Computed values

Q: What does Boltzmann equation in the hybrid HSE06 give for monoclinic Co₃(C₂O₄)(SeO₃)₂ (C2/m) (remark: without scattering by spins)?
A: The ratio of the best direction's lattice thermal conductivity to the worst's at 300 K by the Boltzmann equation in HSE06 is 2.32, the lattice thermal conductivity in HSE06 at 300 K in the worst direction is 1.80 W/(m K) and the mean lattice thermal conductivity at 300 K by the Boltzmann equation in HSE06 is 2.99 W/(m K).

Task: estimate the Boltzmann equation in the hybrid HSE06 result for orthorhombic CaV₂O₅ (Pmmn) (remark: without scattering by spins).
Answer: ratio of the best direction's lattice thermal conductivity to the worst's at 300 K by the Boltzmann equation in HSE06 1.94, lattice thermal conductivity in its worst direction at 300 K by the Boltzmann equation in HSE06 3.61 W/(m K) and mean lattice thermal conductivity in HSE06 at 300 K 5.49 W/(m K)

Q: What does Boltzmann equation in the hybrid HSE06 give for chalcopyrite copper iron disulfide (remark: without scattering by spins)?
A: The ratio of the best direction's lattice thermal conductivity to the worst's at 300 K by the Boltzmann equation in HSE06 is 1.05, the lattice thermal conductivity in its worst direction at 300 K by the Boltzmann equation in HSE06 is 8.86 W/(m K) and the mean lattice thermal conductivity in HSE06 at 300 K is 9.01 W/(m K).
In the lab, it shows a thermal conductivity of 10.5 W/(m K) (300 K, steady-state longitudinal heat flow).

Task: estimate the Boltzmann equation in the hybrid HSE06 result for triclinic ZnNi₉O₁₀ (P1̄) (remark: without scattering by spins).
Answer: ratio of the best direction's lattice thermal conductivity to the worst's at 300 K by the Boltzmann equation in HSE06 1.14, lattice thermal conductivity in its worst direction at 300 K by the Boltzmann equation in HSE06 18.70 W/(m K) and mean lattice thermal conductivity in HSE06 at 300 K 20.1 W/(m K)

Task: estimate the Boltzmann equation in the hybrid HSE06 result for Zn2HfTiN4 (Pc).
Answer: ratio of the best direction's lattice thermal conductivity to the worst's at 300 K by the Boltzmann equation in HSE06 1.16, lattice thermal conductivity in HSE06 at 300 K in the worst direction 5.00 W/(m K), mean width of the phonons, as a share of their frequency, at 300 K by the Boltzmann equation in HSE06 3.30 % and mean lattice thermal conductivity at 300 K by the Boltzmann equation in HSE06 5.49 W/(m K)

Task: estimate the Boltzmann equation in the hybrid HSE06 result for rhombohedral CaFeSn(PO₄)₃ (R3c) (remark: without scattering by spins).
Answer: ratio of the best direction's lattice thermal conductivity to the worst's at 300 K by the Boltzmann equation in HSE06 1.18, lattice thermal conductivity in HSE06 at 300 K in the worst direction 2.20 W/(m K) and mean lattice thermal conductivity at 300 K by the Boltzmann equation in HSE06 2.43 W/(m K)

Q: What does Boltzmann equation in the hybrid HSE06 give for tetragonal MgRu₂O₆ (P4₂/mnm) (remark: without scattering by spins)?
A: The ratio of the best direction's lattice thermal conductivity to the worst's at 300 K by the Boltzmann equation in HSE06 is 1.23, the lattice thermal conductivity in its worst direction at 300 K by the Boltzmann equation in HSE06 is 18.19 W/(m K) and the mean lattice thermal conductivity in HSE06 at 300 K is 19.59 W/(m K).

Task: estimate the Boltzmann equation in the hybrid HSE06 result for orthorhombic vanadium(II) oxide (Cmcm) (remark: without scattering by spins).
Answer: ratio of the best direction's lattice thermal conductivity to the worst's at 300 K by the Boltzmann equation in HSE06 1.27, lattice thermal conductivity in its worst direction at 300 K by the Boltzmann equation in HSE06 30.57 W/(m K) and mean lattice thermal conductivity in HSE06 at 300 K 33.6 W/(m K)